PBE gives a free-standing 2D crystal of MoSTe (+2% biaxial strain in its plane) (remark: doubtful) a CBM depth below vacuum of 3.64 eV.

PBE gives S (space group Pmma) an average DOS within approximately ±0.4 eV of the Fermi level of 0.430 states/eV per atom.

When ZnO (P63mc) is measured, the highest zone-centre phonon is 552 cm⁻¹ (the silent B1 mode, at 10 K, by inelastic neutron scattering, on a single crystal). PBE+D3(BJ) gives B1 zinc oxide (remark: without LO-TO splitting) a maximum zone-center phonon frequency (no LO-TO splitting) of 235 1/cm.

PBE gives In2Ga3PSb4 (space group R3m) (-3% biaxial strain in the (10-10) plane) a mean atomic volume of 29.5 A^3/atom.

rev-vdW-DF2 predicts that TiMoS₄ (space group P6̄m2, #187) has a lattice constant a of 3.239 angstrom, a unit-cell edge length c of 12.12 angstrom, a calculated density of 4.105 g/cm^3, an average nearest-neighbor distance of 2.420 angstrom, a shortest S–neighbor distance in the first coordination shell of 2.415 angstrom and a maximum first-shell S–neighbour separation r_max of 2.424 angstrom.

PET-OMat-S (machine-learned potential) predicts that Fe₂Co₃PdNi₂ (space group Pmm2, #25) has a ΔH_f of -0.02 eV per atom.

When CoFe (phase not stated) at ambient pressure is measured, the band gap is 0 eV (metallic, no gap). SCAN gives B2 CoFe (space group Pm3̄m, #221) (at 7.5 GPa) a computed band gap E_g of 0.00 eV.

r2SCAN predicts that BiFeO₂F₂ (space group C2/c, #15) has a total magnetic moment per atom of 0.00 μ_B/atom.

RPBE predicts that TaNbMo2Co8 (space group P3m1) (+2% uniaxial strain along [1-100]) has an average DOS within approximately ±0.4 eV of the Fermi level of 1.450 states/eV per atom, a near-E_F spin polarization of -10.47 % and a largest atomic spin magnetic moment of 0.974 Bohr magnetons.

RPBE gives Pb2HfTiO6 (space group Amm2) (remark: doubtful: it includes the strain energy of another functional's geometry) a ΔH_f of -2.22 eV per atom.

vdW-DF2 predicts that GaAl₂ (space group P3̄m1, #164) (remark: doubtful: the k-mesh, or the interpolation on it, may be too coarse) has an average DOS within approximately ±0.2 eV of the Fermi level of 0.385 states/eV per atom.

HSE06 predicts that ordered Ta₁.₅Nb₁.₅Br₈ (space group Cm, #8) (remark: doubtful: the step to a band edge, which was taken from another method's bands, may not hold here) has a computed E_g^dir of 0.160 eV.